First-principles data

Crystal  Space group  Functional  Remark  Result  expt.
MnAl2O5  Cmcm  HSE06  -  maximum on-site magnetic moment 2.51 μ_B; saturation magnetic polarisation Js 0.00 T; energy gain of the FM state over the most stable alternative spin configuration -2 meV per magnetic atom  -
LaNiInRuO6  P42  r2SCAN+U  -  maximum on-site magnetic moment 1.67 μ_B; saturation magnetic polarisation Js 0.00 T; energy gain of the FM state over the most stable alternative spin configuration -16 meV per magnetic atom  -
ScRuMoO6  P-421m  r2SCAN  -  maximum on-site magnetic moment 0.86 μ_B; saturation magnetic polarisation Js 0.00 T; abs((N_↑ − N_↓)/(N_↑ + N_↓)) at EF 0.00 %; energy gain of the FM state over the most stable alternative spin configuration -70 meV per magnetic atom  -
NaNiCoVO6  C2  r2SCAN+U  -  maximum on-site magnetic moment 2.89 μ_B; saturation magnetic polarisation Js 0.29 T; energy gain of the FM state over the most stable alternative spin configuration -146 meV per magnetic atom  -
Sr2Bi3RuO12  C2  r2SCAN  -  maximum on-site magnetic moment 1.46 μ_B; saturation magnetic polarisation Js 0.00 T; energy gain of the FM state over the most stable alternative spin configuration -54 meV per magnetic atom  -
Fe6CoRh4Ga  P2/m  r2SCAN  -  maximum on-site magnetic moment 3.31 μ_B; saturation magnetic polarisation Js 1.77 T; abs((N_↑ − N_↓)/(N_↑ + N_↓)) at EF 1 %; energy gain of the FM state over the most stable alternative spin configuration 103.7 meV per magnetic atom  -
NiPd3Cu2  P-3m1  PBEsol  the magnetic order is undecided  maximum on-site magnetic moment 0.82 μ_B; saturation magnetic polarisation Js 0.16 T; abs((N_↑ − N_↓)/(N_↑ + N_↓)) at EF 59 %; energy gain of the FM state over the most stable alternative spin configuration 0.0 meV per magnetic atom  -
Ca2VO3  P-3m1  r2SCAN+U  -  maximum on-site magnetic moment 2.22 μ_B; saturation magnetic polarisation Js 0.00 T; energy gain of the FM state over the most stable alternative spin configuration -101 meV per magnetic atom  -
CrNbO5  P21  r2SCAN+U+rVV10  the magnetic order is undecided  maximum on-site magnetic moment 0.86 μ_B; saturation magnetic polarisation Js 0.14 T; energy gain of the FM state over the most stable alternative spin configuration 0.0 meV per magnetic atom  -
Fe14O19(OH)4·2H2O  C2  r2SCAN+U+rVV10  -  maximum on-site magnetic moment 3.91 μ_B; saturation magnetic polarisation Js 0.00 T; energy gain of the FM state over the most stable alternative spin configuration -254.4 meV per magnetic atom  -
CoWO3(SeO4)  P21/c  r2SCAN+U+rVV10  the magnetic order is undecided  maximum on-site magnetic moment 2.59 μ_B; saturation magnetic polarisation Js 0.00 T; energy gain of the FM state over the most stable alternative spin configuration -6 meV per magnetic atom  -
LiFeO2  Fdd2  HSE06  -  maximum on-site magnetic moment 3.71 μ_B; saturation magnetic polarisation Js 0.00 T; energy gain of the FM state over the most stable alternative spin configuration -288.5 meV per magnetic atom  LiFeO2 (tetragonal, I41/amd): ordered moment = 4.5 μB (for Fe, 77 K)
Cr2SnSe5  C2/m  r2SCAN+rVV10  -  maximum on-site magnetic moment 3.00 μ_B; saturation magnetic polarisation Js 0.00 T; abs((N_↑ − N_↓)/(N_↑ + N_↓)) at EF 0.00 %; energy gain of the FM state over the most stable alternative spin configuration -8 meV per magnetic atom  -
BaSrRuNbO6  Fddd  r2SCAN  the magnetic order is undecided  maximum on-site magnetic moment 0.60 μ_B; saturation magnetic polarisation Js 0.09 T; abs((N_↑ − N_↓)/(N_↑ + N_↓)) at EF 100 %; energy gain of the FM state over the most stable alternative spin configuration 1 meV per magnetic atom  -
CmPS3  P21/c  r2SCAN+rVV10  -  maximum on-site magnetic moment 6.68 μ_B; saturation magnetic polarisation Js 0.00 T; energy gain of the FM state over the most stable alternative spin configuration -2 meV per magnetic atom  -
Fe2O(PO4)  C2/c  r2SCAN+U  -  maximum on-site magnetic moment 3.93 μ_B; saturation magnetic polarisation Js 0.00 T; energy gain of the FM state over the most stable alternative spin configuration -57 meV per magnetic atom  Fe2O(PO4) (Pnma): ordered moment = 4.22 μB (for Fe, the larger of two iron sites, at 12.1 K)